MoSTe (space group #216) by HSE12 => computed band-gap energy 0.00 eV
AlBN₂ (space group #156), pressurized to 2.5 GPa by DD-r2SCANH => computed band-gap energy 6.36 eV
RbPBr6 (space group C2/m), +3% biaxial strain in the (001) plane by HSE => computed band-gap energy 1.59 eV
half-Heusler PbNiHf by HSE => computed band-gap energy 0.30 eV
D019 SnFe₃ (space group #194) by HISS => computed band-gap energy 0.00 eV
HfRuIrGa (space group F-43m) by PBEsol+DMFT => computed band-gap energy 0.00 eV
AlZn (space group #166) by LDA => computed band-gap energy 0.00 eV
MnTiTe₄ (space group #164), pressurized to 1 GPa by HSE => computed band-gap energy 0.00 eV
Al₄N₃P (space group #6) by GGA-PBEsol => computed band-gap energy 0.47 eV
RuTaSb (space group #216) by GGA-PBEsol => computed band-gap energy 0.62 eV
Al₃AuLa (space group #107) by optB88-vdW => computed band-gap energy 0.00 eV; vs experimental value: band gap 0 eV (a metal, no gap)
strontium titanium trioxide (space group #11), uniaxial strain ∥ [001]: -1.5% by r²SCAN => computed band-gap energy 4.52 eV; vs experimental value: unstrained SrTiO3 (cubic perovskite, Pm-3m): band gap 3.3 eV (indirect, approximate)
AgSn2 (space group Fm-3m), +1.6% biaxial strain in the (111) plane, other dimensions held by HSEsol => computed band-gap energy 0.00 eV
CdMgTe2 (space group P4/mmm) by HSE => computed band-gap energy 0.00 eV
Al₃ZnSc₃Ge₂ (space group #189) by r²SCAN => computed band-gap energy 0.00 eV
Zn₂Hg₂CdSe₅ (space group #119) by CAM-B3LYP => computed band-gap energy 3.22 eV
Rh₃BaB₂ (space group #191), ε_biax = +2% in the (0001) plane, all other strains zero by r²SCAN => computed band-gap energy 0.00 eV
Mg2Cd4SeSTe4 (space group Cm) by r²SCAN => computed band-gap energy 1.33 eV
Zn₆CdS₇ (space group #160), [112̄0]–[0001] shear strain: +3.6% by r2SCAN+rVV10 => computed band-gap energy 2.04 eV
BaScZn (space group P4/mmm) by HSE => computed band-gap energy 0.00 eV
In₂AuLaSi (space group #44) by MS1 => computed band-gap energy 0.00 eV
VNbLu₂O₈ (space group #82) by SCAN0 => computed band-gap energy 5.53 eV
GaAl₆As₅Bi₂ (space group #160) by LDA => computed band-gap energy 0.00 eV
Sc₂O₂IBr (space group #12) by HSE06+D3(BJ) => computed band-gap energy 3.19 eV